We ran MACE-MPA-0 (machine-learned potential) on Ba3In2O6 (I4/mmm) (+2.4% uniaxial strain along [001], other dimensions held) and found that its ΔE vs. the undeformed cell is 4.162 meV atom⁻¹ and its uniaxial stress (+ tensile, − compressive) is 2.990 GPa. We ran DFT (r2SCAN) on L21 ZnCo2Ge and found that its N(E) within ~0.2 eV of E_F is 0.496 states/eV per atom, its Fermi velocity averaged over the Fermi surface is 5.092 10⁵ m/s, its spin polarization near E_F is 27.61 % and its highest spin moment of any atom is 0.553 μB. When In2GaP2Sb (P3m1) is calculated with DFT-PBE (remark: doubtful: it includes the strain energy of another functional's geometry), the formation energy is -0.13 eV atom⁻¹. When the scandium lutetium oxide ScLuO3 (C2/m) is calculated with DFT-PBE, the formation energy is -3.53 eV atom⁻¹. When elpasolite Rb2NaYF6 (Fm-3m) is calculated with DFT-PBE (remark: doubtful), the harmonic mean of the directional hole effective masses is 4.625 m_0. We ran DFT (r2SCAN) on the lead silicide PbSi5 (P3m1) and found that its lowest optical phonon frequency at Γ (imaginary shown as negative) is 56.41 1/cm. We ran PET-MAD-S 1.6 (machine-learned potential) on Al4NPAs2 (R3m) and found that its formation energy is -0.58 eV atom⁻¹. When RuAs4 (P-1) is calculated with PET-OMAD-S (machine-learned potential), the bulk elastic modulus is 112 GPa. We ran DFT-PBE on rutile zinc fluoride (P42/mnm) (uniaxial strain ε = +3% along [001]) and found that its lattice parameter a is 4.735 angstrom, its unit-cell parameter c is 3.275 angstrom, its density is 4.677 g/cm^3, its mean nearest-neighbor separation is 2.037 angstrom, its shortest center-to-vertex distance in the F coordination polyhedron is 2.037 angstrom and its distance from F to its farthest first-shell neighbor is 2.097 angstrom. As measured, unstrained ZnF2 (P42/mnm) has a = 4.703, c = 3.134 Å (296 K). As measured, unstrained ZnF2 (tetragonal, P42/mnm) has a density of 4.95 g/cm³. When Al4P2AsSb (Cm) is calculated with DFT-PBE, the harmonic mean of the directional hole effective masses is 0.256 m_0. When W2V2SeTe7 (Pm) (at the lattice parameters of W2Mo2SeTe7) is calculated with DFT (LDA), the N(E) within ~0.4 eV of E_F is 0.518 states/eV per atom. We ran RPBE on intermetallic AgCo2Sn (F-43m) and found that its magnetic moment is 0.75 μ_B/atom. We ran SevenNet-0 (machine-learned potential) on SiSn (Cm) (+1.5% uniaxial strain along [010]) and found that its mean atomic volume is 27.4 A^3/atom. We ran PET-OMat-S (machine-learned potential) on Nb3Mo3AgAl (Pmm2) (+2.4% uniaxial strain along [010]) and found that its ΔE vs. the undeformed cell is 5.862 meV atom⁻¹ and its uniaxial stress (+ tensile, − compressive) is 4.459 GPa. We ran GFN1-xTB (tight binding) on willemite-II silicon nitride (uniaxial strain ε = -1.5% along [111]) and found that its conduction-band effective mass is 0.77 m_0. As measured, Si3N4 (amorphous) has an electron mass of 0.5 m_e (film, approximate value). We ran DFT-PBEsol on B2NP (R3m) (biaxially strained by -2% in the (0001) plane) and found that its calculated band gap is 0.00 eV. When Sb10Te3 (R-3m) (biaxially strained by +1.5% in the (0001) plane) is calculated with DFT-PBE, the N(E) within ~0.4 eV of E_F is 0.199 states/eV per atom. We ran DFT-PBE on BePb4SSe4 (I4mm) (remark: doubtful) and found that its conduction-band effective mass is 0.38 m_0. When In2PSb (P-4m2) (at the lattice parameters of In2PAs) is calculated with DFT (LDA) (remark: without LO-TO splitting), the highest phonon wavenumber at q = 0 (without LO–TO splitting) is 336 1/cm. When LiAg3Cl2Br2 (P4mm) (uniaxial strain ε = +1% along [100]) is calculated with GFN1-xTB (tight binding), the calculated band gap is 1.52 eV. When Cd2Hg3Se2Te3 (Imm2) (biaxially strained by +1.5% in the (001) plane) is calculated with PET-OMat-S (machine-learned potential), the mean atomic volume is 34.4 A^3/atom. When In4AsPSb2 (Pm) is calculated with PBE+D3, the formation energy is -0.17 eV atom⁻¹. We ran DFT (r2SCAN) on zinc aluminum selenide (ZnAl2Se4) (I-4) (uniaxial strain ε = -2% along [001]) and found that its conduction-band effective mass is 0.23 m_0. When the titanium hafnium carbide Ti3Hf5C4 (P3m1) is calculated with DFT-PBE, the density is 10.01 g/cm^3, the mean nearest-neighbor separation is 2.353 angstrom, the lattice parameter a is 3.184 angstrom, the unit-cell parameter c is 20.48 angstrom and the mean first-shell distance at the Hf site is 2.886 angstrom. When potassium aluminum molybdate (KAlMo2O8) (P-3m1) (6 GPa) is calculated with GW (G0W0@PBE), the calculated band gap is 6.39 eV. When the niobium tungsten molybdenum silicide NbW2MoSi8 (P2/m) (biaxially strained by +2.25% in the (010) plane) is calculated with PET-MAD-S 1.6 (machine-learned potential), the ΔE vs. the undeformed cell is 16.82 meV atom⁻¹ and the avg. in-plane stress (+ = tension) is 8.612 GPa. When In2SeS (R3m) is calculated with SevenNet-0+D3(BJ) (machine-learned potential), the formation energy is -0.55 eV atom⁻¹. When the magnesium tin oxide Mg2Sn3O5 (R3m) is calculated with DFT-PBE, the formation energy is -1.57 eV atom⁻¹. When Pt4S5Se3 (Pm) is calculated with PBE+D3(BJ), the formation energy is -0.43 eV atom⁻¹. When a 2D sheet of copper tungsten sulfide (Cu2WS4) (+1% in-plane uniaxial strain perpendicular to the shortest lattice vector) is calculated with PW91+U, the harmonic mean of the directional hole effective masses is 0.591 m_0, the ΔE vs. the undeformed cell is 0.515 meV atom⁻¹ and the 2D uniaxial stress σ (positive in tension) is 0.472 N/m. We ran MS2 on MgAg2SnSe4 (C2/m) and found that its N(E) within ~0.2 eV of E_F is 0.298 states/eV per atom. When the lead hafnium ruthenium oxide Pb2HfRuO6 (Fm-3m) is calculated with MACE-MPA-0 (machine-learned potential), the formation energy is -1.91 eV atom⁻¹.